Simulation summary

(100)-oriented β-AlGaO₃ surface, slab thickness = 5.9 Å | HSE06@PBE | theoretical band gap 5.00 eV; vs measured: AlGaO3 (alloy, R-3c): band gap 6.45 eV (film, XPS energy-loss onset)
K4Mg3NiF12 in Im-3m | DFT-PBEsol | theoretical band gap 1.77 eV
(110)-oriented V₂N surface in No. 141, slab thickness = 4.2 Å | DFT-PBEsol | theoretical band gap 0.00 eV
InGaP2 in P3m1 | DFT-PBE | theoretical band gap 0.49 eV; vs measured: InGaP2 (phase not stated): band gap 1.8 eV
AlSe in C2/m, sheet, 2 layers | HSE06@PBE | theoretical band gap 2.17 eV
HfO2 in P42/nmc, (100) surface, 16.2 Å film | HSE06@PBE | theoretical band gap 5.47 eV; vs measured: bulk HfO2 (amorphous): band gap 5.7 eV (electron energy loss spectroscopy)
HgPbSe₂ in No. 160, free-standing 2D crystal, 3-layer-thick film | r2SCAN+D3(BJ) (remark: doubtful: the gap is so narrow that the bands may be crossed or inverted) | theoretical band gap 0.05 eV
Al₂ScInO₆ in No. 8 | DFT-PBEsol | theoretical band gap 3.41 eV
(110)-oriented B2 RuTi surface in No. 221, slab thickness = 8.6 Å | DFT-r2SCAN | theoretical band gap 0.00 eV; vs measured: bulk RuTi (B2, Pm-3m): band gap 0 eV (a metal, no gap)
(010)-oriented orthorhombic BaCl₂ surface, slab thickness = 4.7 Å | DFT-r2SCAN | theoretical band gap 6.36 eV
stishovite (SiO₂), (110) facet, slab thickness = 14.8 Å | DFT-PBEsol | theoretical band gap 3.82 eV; vs measured: bulk SiO2 (P42/mnm): optical gap 8.75 eV (single crystal, 290 K, optical absorption threshold)
(001)-oriented orthorhombic InS surface, slab thickness = 7.9 Å | DFT-PBE | theoretical band gap 1.31 eV; vs measured: bulk InS (Pnnm): band gap 1.9 eV (single crystal, 300 K, optical measurements)
PdSi in P4/nmm, (001) surface, 15.1 Å film | DFT-r2SCAN | theoretical band gap 0.00 eV; vs measured: bulk PdSi (B31, Pnma): band gap 0 eV (a metal, no gap)
4H-ZnS | HSE06@PBE | theoretical band gap 3.45 eV; vs measured: band gap 3.85 eV (4H)
AlGaPN in No. 24 | HSE06@PBE | theoretical band gap 2.61 eV
SnGeS2 in Pmc21, sheet, 2 layers | PBE0@PBE | theoretical band gap 2.04 eV
(010)-oriented WP₂ surface in No. 36, slab thickness = 22.3 Å | DFT-PBEsol | theoretical band gap 0.00 eV; vs measured: bulk WP2 (Cmc21): band gap 0 eV (a metal, no gap)
(110)-oriented Nb surface, slab thickness = 9.2 Å | optB86b-vdW | theoretical band gap 0.00 eV; vs measured: bulk Nb (Im-3m): band gap 0 eV (a metal, no gap)
ScSbSeTe₂ in No. 160 | DFT-PBE | theoretical band gap 0.45 eV
Ta₂LiNaO₆ in No. 65 | r2SCAN+rVV10 | theoretical band gap 2.86 eV
(0001)-oriented Na3As-type Na₃Sb surface, slab thickness = 19.1 Å | DFT (LDA) | theoretical band gap 0.44 eV; vs measured: bulk Na3Sb (α, P63/mmc): band gap 1.1 eV
GeSb₂SeTe₃ in No. 160, free-standing 2D crystal, 2-layer-thick film | DFT-HSE06 | theoretical band gap 0.00 eV
(110)-oriented LiSi₂N₃ surface in No. 36, slab thickness = 13.7 Å | PBE+D3(BJ) | theoretical band gap 3.79 eV; vs measured: bulk LiSi2N3 (Cmc21): band gap 6.4 eV (powder)
(010)-oriented M-TaYO₄ surface in No. 15, slab thickness = 5.5 Å | DFT-PBEsol | theoretical band gap 3.98 eV; vs measured: bulk TaYO4 (C2/c): band gap 5.0 eV (transmittance)
Cu₃SbSe₄ in No. 42 | DFT-PBE | theoretical band gap 0.00 eV; vs measured: Cu3SbSe4 (I-42m): band gap 0.31 eV
SnTiS₂Te₂, free-standing 2D crystal | DFT-PBE | theoretical band gap 0.00 eV
ZrHf₂CN₂ in No. 164 | DFT-PBE | theoretical band gap 0.00 eV
BiVO4 in P4/nbm | PBE+U | theoretical band gap 1.64 eV
(112̄0)-oriented TaZrC₂ surface in No. 166, slab thickness = 8.0 Å | DFT-PBE | theoretical band gap 0.00 eV
(112̄0)-oriented AlScO₃ surface in No. 161, slab thickness = 7.7 Å | DFT-PBE | theoretical band gap 3.73 eV
(100)-oriented ordered Ga₀.₂Al₀.₈P surface in No. 119, slab thickness = 7.8 Å | revPBE+D3(BJ) | theoretical band gap 1.43 eV
NbNaO₃ in No. 161 | RPBE | theoretical band gap 2.76 eV; vs measured: NbNaO3 (Pbcm): band gap 3.26 eV